First-principles data

[DFT-LDA] CuAlCl4 (I-4) (remark: without LO-TO splitting): highest Γ-point phonon frequency = 475 cm⁻¹
[PET-OMat-S+D3(BJ) (machine-learned potential)] rhombohedral HgSr2O3 (R-3m) (remark: without LO-TO splitting): highest Γ-point phonon frequency = 648 cm⁻¹
[r²SCAN] tetragonal Mg4RbP2As (P4/mmm), uniaxially strained by +3.6% along [100] (remark: without LO-TO splitting): highest Γ-point phonon frequency = 363 cm⁻¹
[PET-OMat-S (machine-learned potential)] orthorhombic ordered In0.5Al0.5Se (Pnma) (remark: without LO-TO splitting): highest Γ-point phonon frequency = 445 cm⁻¹
[PET-OMat-S (machine-learned potential)] MgSiO3 (Ibam) (remark: without LO-TO splitting): highest Γ-point phonon frequency = 1085 cm⁻¹ [expt.: MgSiO3 (R-3): highest zone-centre phonon = 802 cm⁻¹ (powder, 293 K, Raman spectroscopy)]
[r²SCAN] trigonal Al2Co2Si (P-3m1) (remark: without LO-TO splitting): highest Γ-point phonon frequency = 399 cm⁻¹
[GGA-PBEsol] rhombohedral Pd3Si2 (R-3m), +2.4% equibiaxial strain in (0001) (remark: without LO-TO splitting): highest Γ-point phonon frequency = 377 cm⁻¹
[B3LYP] gamma-tungstia, uniaxially strained by -3% along [100] (remark: doubtful; without LO-TO splitting): highest Γ-point phonon frequency = 1087 cm⁻¹
[GGA-PBEsol] tetragonal AlMoN2 (I4_1/amd) (remark: without LO-TO splitting): highest Γ-point phonon frequency = 699 cm⁻¹
[HSE] tetragonal In2Ru3Ta (P4/mmm) (remark: without LO-TO splitting): highest Γ-point phonon frequency = 246 cm⁻¹
[r²SCAN] MgHgZn2Se4 (P-4m2) (remark: without LO-TO splitting): highest Γ-point phonon frequency = 319 cm⁻¹
[r²SCAN] cubic Ag3PS4 (silver orthothiophosphate) (P-43m) (remark: without LO-TO splitting): highest Γ-point phonon frequency = 479 cm⁻¹